Calculated properties

Compound; Space group; System; Functional; Remark; Result; experimental value
monoclinic HfZr2C2; C2/m; spin-orbit: if heavy; the bands' velocities (r2SCAN, with PBEsol's spin-orbit correction); -; Drude plasma frequency from r2SCAN, SOC-corrected where applicable 3.54 eV; -
spinel CdFe2O4; Fd-3m; -; r2SCAN; -; "crystallographic density Dx 5.79 g/cc; ΔE vs. competing phases 46 meV/atom; crystal binding energy relative to isolated atoms 4.63 eV/atom"; density 5.76 g/cm³ (spinel, X-ray density)
orthorhombic CsNO3; Pmmn; -; r2SCAN; -; formation energy from the elements -1.07 eV/atom; CsNO3 (P31): formation enthalpy -506.1 kJ/mol (298.15 K, National Bureau of Standards evaluation of thermochemical measurements)
ScPdGe; P-62m; -; r2SCAN+rVV10; -; "bandwidth of hyperbolic dispersion 0.00 eV; CIE 1976 a,b chroma 4; lightness index L* 73; a* (redness/greenness) 3; CIELAB yellow-blue coordinate b* 2; minimum plasma energy over polarizations 3.09 eV"; -
monoclinic V8O; C2/m; temperature: 300, grain: 20; r2SCAN+rVV10; "without scattering by electrons; metallic, and in good metals electrons carry most of the heat; the lattice part leaves out scattering by electrons, so may be too high"; "max. principal κL (300 K, BTE, r2SCAN) 50.28 W m-1 K-1; isotopically pure average lattice thermal conductivity at 300 K (r2SCAN, BTE) 45.60 W m-1 K-1; lattice contribution to the thermal conductivity along a at 300 K (Boltzmann transport, r2SCAN functional) 49.86 W m-1 K-1; lattice thermal conductivity along the b axis at 300 K (BTE, r2SCAN) 40.87 W m-1 K-1; lattice thermal conductivity along [001] at 300 K obtained by solving the BTE with r2SCAN force constants 46.78 W m-1 K-1"; -
HoRuSi2; P21/m; (100) surface; r2SCAN; -; vacuum work function 3.19 eV; -
Li3Sc5O8; P-4m2; (201) surface; r2SCAN; -; specific surface energy 1.24 J/m^2; -
trigonal BiInTeO6; P-31c; -; r2SCAN; -; "rigidity modulus 62 GPa; Young's modulus of elasticity 162 GPa"; -
orthorhombic Li2BaMg10; Fmmm; -; r2SCAN; -; "r2SCAN London penetration depth λL in the clean limit, including any SOC correction 55 nm; intrinsic coherence length ξ0 (r²SCAN, SOC-corrected where applicable) 2459 nm; λ⟨ω²⟩ (r2SCAN, with any SOC correction) 154 meV²; logarithmic average phonon frequency ω_log in r2SCAN, including any spin-orbit correction 15.4 meV; thermodynamic critical field Hc at 0 K 2 mT"; -
orthorhombic HfSnO4; Cmmm; -; PBE0; -; computed energy band gap 4.90 eV; -
trigonal AlThSbO6; P312; -; strained cells' stresses (r2SCAN); -; longitudinal elastic constant supplied to AMSET 291 GPa; -
orthorhombic RbCu5Se3; Pmma; -; r2SCAN; -; volume 19.9 Å^3/atom; -
cubic Co; Im-3m; -; OFR2; -; "max. atomic moment 1.90 μB; spontaneous magnetization 1.97 T; abs((N_↑ − N_↓)/(N_↑ + N_↓)) at EF 75 %; ferromagnetic stabilization energy relative to the lowest competing magnetic order 280 meV per magnetic atom"; "Co (Im-3m): ordered moment 1.7 μB (film, for Co); Co (bcc, Im-3m): saturation magnetisation 0.901 T (1.1 nm film on GaAs(001))"
Ta2NiS4; P-3m1; -; r2SCAN+rVV10, with independent particles; -; "imaginary part of the film's refractive index at 365 nm 1.60; n_film(365 nm) 3.40"; -
orthorhombic Sr3CuZn2; Pnma; -; Meep, on r2SCAN; -; "wire-grid PER at 365 nm 9.7 dB; optical transmission through the wire-grid polarizer (WGP) at 365 nm 52 %"; -
Y3InO6; Ia-3; -; HSE06; -; computed energy band gap 4.02 eV; Y1.5In0.5O3 (alloy, Ia-3): band gap 4.7 eV (film, UV-vis transmission)
triclinic CaAs2P; P-1; -; Boltzmann equation in r2SCAN+rVV10; without scattering by electrons; "κL anisotropy (max/min) at 300 K from the r²SCAN phonon BTE 1.80; κ_lat along the lowest-conductivity axis (T = 300 K, BTE, r²SCAN) 2.62 W m-1 K-1; direction-averaged lattice thermal conductivity κL at 300 K from dispersion-corrected r2SCAN 3.52 W m-1 K-1"; -
monoclinic Na2MnSnS4; P2/m; -; r2SCAN+rVV10; -; formation energy from the elements -1.05 eV/atom; -
tetragonal CuMg2GaSe4; I-4; -; Meep, on r2SCAN+rVV10 with the gap of HSE06; -; zone efficiency of a planar lens at 633 nm 60.5 %; -
hexagonal InTe; P6_3/mmc; -; r2SCAN's bands fitted to HSE06's (with spin-orbit coupling); -; energy gap Eg of the band structure used, at the HSE06+SOC level 0.70 eV; -
orthorhombic YInSe3; Pnma; -; r2SCAN+rVV10; -; "crystallographic density Dx 6.14 g/cc; ΔE vs. competing phases 72 meV/atom; crystal binding energy relative to isolated atoms 4.38 eV/atom"; -
tetragonal AgZn2AlO4; I-42m; -; r2SCAN; -; computed energy band gap 0.72 eV; -
orthorhombic Sn2Te3 (001) surface; Pnma; -; r2SCAN; -; ionization potential 5.08 eV; -
rhombohedral YAlCO; R-3m; -; r2SCAN+rVV10; -; "crystallographic density Dx 4.59 g/cc; ΔE vs. competing phases 56 meV/atom; crystal binding energy relative to isolated atoms 6.50 eV/atom"; -
tetragonal Ag2BeSnSe4; I-4; carriers: holes; HSE06; -; smallest HSE06 direct gap between the top two valence bands near the band edge 0.10 eV; -
AlNb3N4; Pm-3m; wavelength: 800, thickness: 10; PBEsol; -; "CIELAB yellow-blue coordinate b* 15; CIE 1976 a,b chroma 16; fraction of incident solar radiation absorbed by a flat surface 15 %; T_vis (daylight, 10 nm thick film) 48 %; bandwidth of hyperbolic dispersion 0.00 eV; reflectivity difference ΔR between polarisations at λ = 800 nm 0 points"; -
rhombohedral ZnSnBiAs; R3m; -; r2SCAN+rVV10; -; "crystallographic density Dx 6.56 g/cc; ΔE vs. competing phases 154 meV/atom; crystal binding energy relative to isolated atoms 2.66 eV/atom; DOS(EF) 0.26 per eV per atom"; -
trigonal Sc3CuGa2 (10-10) surface; P-3m1; -; r2SCAN; -; specific surface energy 1.44 J/m^2; -
monoclinic MgTeO4; P2/c; -; r2SCAN; -; "max. principal κL (300 K, BTE, r2SCAN) 16.98 W m-1 K-1; r2SCAN gain in phonon thermal conductivity at 300 K with all elements monoisotopic 2.33 %"; -
tetragonal NbNi5Cu2; I4/mmm; -; r2SCAN; -; "λ⟨ω²⟩ 60.9 meV²; logarithmic average phonon frequency ω_log in r2SCAN, including any spin-orbit correction 20.2 meV"; -
YMoB4; Pbam; -; r2SCAN+rVV10; -; "m*_DOS,e 1.65 m₀; hole DOS mass 1.45 m₀; minimum energy separation to the next conduction band for states near the CBM 0.05 eV; m*e along the lightest axis 0.45 m₀; electron effective mass in the heaviest direction 0.85 m₀; magnitude of the exchange splitting of the conduction band edge 0.00 eV"; -
rhombohedral KInCr2O8; R-3; -; r2SCAN; -; volume 14.3 Å^3/atom; -